DFT results

r2SCAN+rVV10 predicts that Dy2TbCs3Se6 (space group C2/m) has a volume of 31.9 Å³/atom. r2SCAN+rVV10 predicts that BiAg6Br12 (space group R-3) has a band centre from the Fermi level (filled shells, Br 4p) of -2.49 eV. r2SCAN+rVV10 predicts that Y2GaTe (space group Cmcm) has a resistivity times mean free path along worst axis of 35.6 ×10⁻¹⁶ Ω m² and a spin polarisation of current of 4 %. r2SCAN+rVV10 gives PdHg2Rb2Cl8 (space group C2/m) a mean Bader charge (Rb) of 0.87 e, a mean Bader charge (Hg) of 0.90 e, a mean Bader charge (Pd) of 0.66 e and a mean Bader charge (Cl) of -0.52 e. r2SCAN predicts that WN (space group Pm-3m) has a mean Bader basin volume (W) of 12.3 Å³ and a mean Bader basin volume (N) of 10.7 Å³. r2SCAN+rVV10 gives C12H20N12Na2NiO18 (space group P-1) a mean Bader charge (Na) of 0.91 e, a mean Bader charge (Ni) of 1.07 e, a mean Bader charge (C) of 1.99 e, a mean Bader charge (O) of -1.25 e, a mean Bader charge (N) of -1.34 e and a mean Bader charge (H) of 0.60 e. r2SCAN gives FeMg2Sc2 (space group I4/mmm) an interband ε2 (0.5 eV) of 58, an interband ε2 (0.75 eV) of 36, an interband ε2 (1 eV) of 31, an interband ε2 (1.25 eV) of 31, an interband ε2 (1.5 eV) of 33 and an interband ε2 (2 eV) of 19. r2SCAN gives Ba2GeO4 (space group Pnma) an energy of formation of -2.65 eV/atom. r2SCAN+rVV10 predicts that Ag2Y3KSe6 (space group C2/m) has a field gradient Vzz (K) of 1.38 ×10²¹ V/m², a field gradient's asymmetry (K) of 0.43, a quadrupole coupling size (K) of 2.01 MHz, a highest NQR line (K) of 1.04 MHz, a field gradient Vzz (Ag) of 1.76 ×10²¹ V/m² and a field gradient's asymmetry (Ag) of 0.01. r2SCAN+rVV10 gives C2H10AlB5N2O10 (space group Pc) an energy above hull of 46 meV/atom, a cohesive energy of 5.33 eV/atom and a density of 1.85 g/cm³. r2SCAN+rVV10 gives C13H16Br2Zr (space group P-1) an elastic constant (C11) of 16.9 GPa, an elastic constant (C12) of 6.8 GPa, an elastic constant (C13) of 7.4 GPa, an elastic constant (C22) of 17.7 GPa, an elastic constant (C23) of 8.1 GPa and an elastic constant (C33) of 16.0 GPa. r2SCAN predicts that Ni9Mn2Ge (space group P4/mmm) has a plasma frequency of 4.74 eV, a rms Fermi velocity of 4.37 ×10⁵ m/s, a resistivity times mean free path of 11.5 ×10⁻¹⁶ Ω m², a lowest plasma frequency of 4.64 eV, a highest plasma frequency of 4.79 eV and a resistivity times mean free path along best axis of 10.9 ×10⁻¹⁶ Ω m². As measured, NH4FeS2O8 (hexagonal, P321) has a density of 2.49 g/cm³ (295 K). r2SCAN+U+rVV10 gives NH4FeS2O8 (space group R3) an energy above hull of 0.0 meV/atom and a density of 2.80 g/cm³. r2SCAN+rVV10 gives inverse perovskite Ba3SiO a nearest neighbours (Ba–O) of 2.72 Å and a nearest neighbours (Ba–Si) of 3.30 Å. r2SCAN+rVV10 predicts that Ga2Ce2IBr (space group P3m1) has a nearest neighbours (Ga–Ga) of 2.54 Å, a nearest neighbours (Ce–Br) of 3.05 Å, a nearest neighbours (Ce–Ga) of 3.05 Å and a nearest neighbours (Ce–I) of 3.24 Å. Measurements on Co3Sn2S2 (R-3m) find a saturation moment per atom of 0.1314 μB (single crystal, magnetisation). r2SCAN predicts that Co3Sn2S2 (space group R-3m) has a magnetisation of 0.11 T and a spin polarisation at Fermi level of 100 %. r2SCAN+rVV10 predicts that SnPaNa2Te4 (space group P2/m) has a computed least direct gap of 0.16 eV and a computed band gap with spin-orbit coupling of 0.00 eV. r2SCAN+rVV10 predicts that Fr2NbBr5Cl (space group I4mm) has a distance to the next valence band of its spin of 1.57 eV. r2SCAN gives Y4TeSeS2 (space group P2/m) an interband ε2 (3 eV) of 3.2 and an interband ε2 (5 eV) of 7.0. r2SCAN predicts that BaAg6Sn4 (space group P-6m2) has a states at Fermi level with spin-orbit coupling of 0.42 per eV per atom. r2SCAN predicts that ordered Ba0.5Sr0.5Pt (space group P-6m2) has an electrons per atom (filled shells, Ba 5p) of 6.0, a band centre from the Fermi level (filled shells, Ba 5p) of -13.72 eV, an electrons per atom (filled shells, Pt 5d) of 9.4 and a band centre from the Fermi level (filled shells, Pt 5d) of -2.88 eV. r2SCAN+U predicts that Mn6O7F5 (space group P1) has a mean Bader basin volume (Mn) of 7.8 Å³, a mean Bader basin volume (O) of 12.2 Å³ and a mean Bader basin volume (F) of 11.7 Å³. r2SCAN predicts that ScY5S6 (space group C2/m) has an elastic constant (C11) of 162 GPa, an elastic constant (C12) of 55.9 GPa, an elastic constant (C13) of 81.2 GPa, an elastic constant (C22) of 164 GPa, an elastic constant (C23) of 81.8 GPa and an elastic constant (C33) of 137 GPa. r2SCAN+rVV10 shifted to the HSE06 gap predicts that Li3AsO4·8H2O (space group P1) has a refractive index at long wavelengths of 1.49, an electronic permittivity of 2.23, a refractive index at 589 nm of 1.50, a birefringence at long wavelengths of 0.008, a birefringence at 589 nm of 0.008 and a Abbe number of 70. r2SCAN gives Sc2NTe (space group R-3m) a quadrupole coupling size (N) of 0.151 MHz, a highest NQR line (N) of 0.113 MHz, a field gradient Vzz (Te) of 12.3 ×10²¹ V/m² and a field gradient's asymmetry (Te) of 0.00. r2SCAN+U gives AlCuKF6 (space group Pnma) a net moment of 0.00 μB/atom. r2SCAN+rVV10 predicts that C30H30N2O16Tm2 (space group P-1) has an electron mass (at 5° from [11−1]) of 24 m_e. r2SCAN+rVV10 predicts that CuAsSe2 (space group Pnma) has an electron mass within layers of 0.26 m_e, an electron density of states mass of 1.3 m_e, an effective density of conduction states at 300 K of 3.5e+19 per cm³, a distance to the next conduction band of 0.00 eV, a hole mass of 0.62 m_e and a hole mass within layers of 0.47 m_e. r2SCAN gives LaGa4Al2 (space group Immm) a field gradient Vzz (La) of 1.10 ×10²¹ V/m², a field gradient's asymmetry (La) of 0.10, a quadrupole coupling size (La) of 5.46 MHz, a highest NQR line (La) of 1.17 MHz, a field gradient Vzz (Al) of -3.11 ×10²¹ V/m² and a field gradient's asymmetry (Al) of 0.32. r2SCAN predicts that ZnRh3Y2 (space group R-3m) has a resistivity times mean free path along worst axis of 15.0 ×10⁻¹⁶ Ω m². When Kr (Fm-3m) is measured, the bulk modulus is 3.5 GPa (fcc, low temperature). r2SCAN+rVV10 gives fcc Kr (space group Fm-3m) a gap slope with pressure of 111 meV/GPa, a computed gap slope with log volume of -0.49 eV, a computed least direct gap slope with log volume of -0.49 eV and a hydrostatic bulk modulus of 4.4 GPa. r2SCAN+U shifted to the HSE06 gap gives MgNiP2O7 (space group P21/c) an onset of direct absorption at 1 per μm of 5.83 eV, a computed onset above band gap of 0.07 eV, an onset of direct absorption at 10 per μm of 6.56 eV, a direct absorption at 589 nm of 0.00 per μm and an efficiency of an ideal solar cell 0.5 μm thick by direct absorption of 0.0 %.